DFT results

B1 caesium iodide was studied in DFT (PBEsol), where its ε_s equals 5.5. Measurements on CsI (Pm-3m) find a static permittivity of 6.59.
GaInO₃ (space group Cm) (under uniaxial strain of +1.5% in the [010] direction) was studied in vdW-DF-C09, where its theoretical smallest direct gap equals 1.431 eV. When unstrained GaInO3 (β-Ga2O3 type, C2/m) is measured, the band gap is 3.3 eV (approximate).
Within DFT (r2SCAN), ordered MgS₀.₅Se₀.₅ (space group P4/mmm) (under uniaxial strain of -1.5% in the [110] direction) is found to have a conduction-band effective mass of 0.33 m_0.
CdFe₂O₆Sr₃ (space group C2/m) ((100) biaxial strain, ε = +1.6%) was studied in DFT (PBE), where its magnetic moment per atom equals 0.56 Bohr magnetons per atom.
Within PET-OMat-S (machine-learned potential), Ge₃Sb₄ (space group P6₃/m) is found to have a volume per atom of 34.1 A^3/atom.
Within DFT-LDA, Li₂O₆PSb (space group R3̄) is found to have a conduction-band effective mass of 0.66 m_0.
TiAs (space group F-43m) was studied in DFT (PBE), where its longitudinal wave velocity of the polycrystalline aggregate equals 4.343 km s⁻¹, its isotropic aggregate V_S equals 1.048 km s⁻¹ and its elastic Debye temperature θ_D equals 123.6 K.
rock-salt lead monotelluride (space group Fm3̄m) (-1.5% biaxial (110) strain at constant perpendicular cell length) was studied in DFT (PBE), where its minimum optical phonon frequency ω_min at the Γ point (imaginary modes negative) equals 35.10 cm-1.
rock-salt titanium(IV) carbide (space group Fm3̄m) (under 2.5 GPa pressure) was studied in DFT (r2SCAN), where its cell length a equals 4.319 Å, its D_calc equals 4.935 g cm⁻³, its average nearest-neighbor distance ⟨d_NN⟩ equals 2.160 Å, its distance from titanium to the closest atom in its first coordination shell equals 2.160 Å, its longest center-to-vertex distance in the Ti coordination polyhedron equals 2.160 Å and its ΔV/V equals -0.937 %. When TiC (Fm-3m) at ambient pressure is measured, a = 4.32 Å and the density is 4.9 g/cm³ (fibre).
O₆Si₂Zr (space group C2) (under uniaxial strain of +1.2% in the [010] direction) was studied in DFT (PBEsol), where its volume per atom equals 15.8 A^3/atom.
GeO₆Si₂ (space group C222) ((001) biaxial strain, ε = +1.5%) was studied in DFT (PBEsol), where its strain energy equals 2.155 meV atom⁻¹ and its average of the two in-plane principal stresses (tension taken as positive) equals 1.729 GPa.
Al₃GaO₈Zn₂ (space group R3̄m) was studied in SevenNet-0 (machine-learned potential) (remark: without LO-TO splitting), where its ω_max(Γ) equals 710 cm-1.
Within DFT (r2SCAN), NbO₅V (space group Cm) (shear strain of +6.75% between the [010] and [100] directions) is found to have an average nearest-neighbor distance ⟨d_NN⟩ of 1.764 Å, a distance from niobium to the closest atom in its first coordination shell of 1.774 Å and a longest center-to-vertex distance in the Nb coordination polyhedron of 1.962 Å.
PbGe (space group I-4m2) was studied in DFT (PBEsol), where its cell length a equals 5.602 Å, its lattice constant c equals 3.158 Å, its D_calc equals 9.378 g cm⁻³, its average nearest-neighbor distance ⟨d_NN⟩ equals 2.910 Å and its smallest separation between any lead atom and another atom equals 2.910 Å.
Within Stillinger-Weber (force field), ordered HgS₀.₅Te₀.₅ (space group P3m1) (under uniaxial strain of -1% in the [0001] direction) (remark: without LO-TO splitting) is found to have an ω_max(Γ) of 329 cm-1.
Within DFT (PBE), tungsten mononitride (space group P6₃mc) (remark: doubtful) is found to have an average band velocity magnitude at E_F of 3.854 10⁵ m/s.
Within DFT (PBE), gallium(III) antimonide is found to have a bulk modulus B of 45 GPa. Experiment gives it a bulk modulus of 56.4 GPa.
Na₆O₈SiW (space group P2) ((100) biaxial strain, ε = +1%) was studied in r2SCAN0, where its theoretical smallest direct gap equals 5.571 eV.
NiW2 (space group Fm-3m) was studied in DFT (r2SCAN), where its density of states within about 0.2 eV of the Fermi energy equals 1.149 states/eV per atom and its average band velocity magnitude at E_F equals 4.069 10⁵ m/s.
Ni3CuAl (space group P213) was studied in DFT (PBE), where its maximum local spin moment equals 0.000 Bohr magnetons.
A freestanding sheet of MoSSe (biaxial strain ε_∥ = +1.5%) was studied in PET-OMat-S (machine-learned potential) (remark: without LO-TO splitting), where its ω_max(Γ) equals 410 cm-1.
InN₂Y (space group P4/mmm) was studied in DFT (PBE), where its D_calc equals 6.850 g cm⁻³ and its average nearest-neighbor distance ⟨d_NN⟩ equals 2.413 Å.
Within GFN1-xTB (tight binding), Mo₂Se₈TaW (space group Pmm2) ((010) biaxial strain, ε = +0.75%) is found to have a density of states within about 0.4 eV of the Fermi energy of 0.296 states/eV per atom, a strain energy of 1.173 meV atom⁻¹ and an average of the two in-plane principal stresses (tension taken as positive) of 1.270 GPa.
Within DFT (PBEsol), Fe₄MnTa (space group P6̄m2) is found to have a formation energy per atom of -0.08 eV atom⁻¹.